TaCo3Al2 (P4/mmm) was studied in MACE-MPA-0 (machine-learned potential), where its atomic volume equals 12.5 Å³ per atom.
Within DFT-LDA, Ta6CuP2 (P-62m) is found to have an atomic volume of 15.2 Å³ per atom.
Ti (R3̄m, #166) (+1.6% uniaxial strain along [1-100]) was studied in PET-OMAD-S (machine-learned potential), where its atomic volume equals 16.7 Å³ per atom. Measurements on unstrained Ti (P63/mmc) find a volume of 17.66 Å³/atom (diffraction).
Within HSE06+D3, PNO₂F₆ (C2/m, #12) (at 1 GPa) is found to have an atomic volume of 11.6 Å³ per atom.
Within DFT-LDA, SrS₃ (Aea2, #41) (-1.2% biaxial strain in the (001) plane) is found to have an atomic volume of 22.7 Å³ per atom.
Within MS1, TiNi₂Ga (P4/mmm, #123) (-1.6% biaxial strain in the (001) plane) is found to have an atomic volume of 12.5 Å³ per atom. Measurements on unstrained TiNi2Ga (Fm-3m) find a volume of 12.71 Å³/atom (diffraction).
LiAgBa₂Te₂F₂ (P4̄m2, #115) was studied in PET-MAD-S 1.6 (machine-learned potential), where its atomic volume equals 24.9 Å³ per atom.
Within MACE-MPA-0 (machine-learned potential), ordered InTe₀.₅Se₀.₅ (Fmmm, #69) is found to have an atomic volume of 32.0 Å³ per atom.
Be2Si2PAs3 (C2) was studied in SevenNet-l3i5 (machine-learned potential), where its atomic volume equals 18.7 Å³ per atom.
Within DFT (PBEsol), In₃Al₂N₂As₃ (Imm2, #44) is found to have an atomic volume of 20.2 Å³ per atom.
Pb₃Hg₂S₄Te (R3m, #160) (at 2 GPa) was studied in DFT (PBEsol), where its atomic volume equals 24.0 Å³ per atom.
Within r2SCAN meta-GGA, Mo₂Co₃Pt₂Ni (I4̄m2, #119) (remark: doubtful) is found to have an atomic volume of 13.0 Å³ per atom.
PdNiSn₂ (P4mm, #99) was studied in r2SCAN meta-GGA, where its atomic volume equals 18.0 Å³ per atom.
Within rVV10, Ta₂PtNiCu₂Al₂ (P4̄m2, #115) is found to have an atomic volume of 14.8 Å³ per atom.
TiAl3-type Pd3In (I4/mmm) (-3% uniaxial strain along [100]) was studied in r2SCAN meta-GGA, where its atomic volume equals 16.0 Å³ per atom.
Within EAM (force field), Fe₅Pt₄Ni (P4/mmm, #123) (-1.5% uniaxial strain along [001]) is found to have an atomic volume of 12.4 Å³ per atom.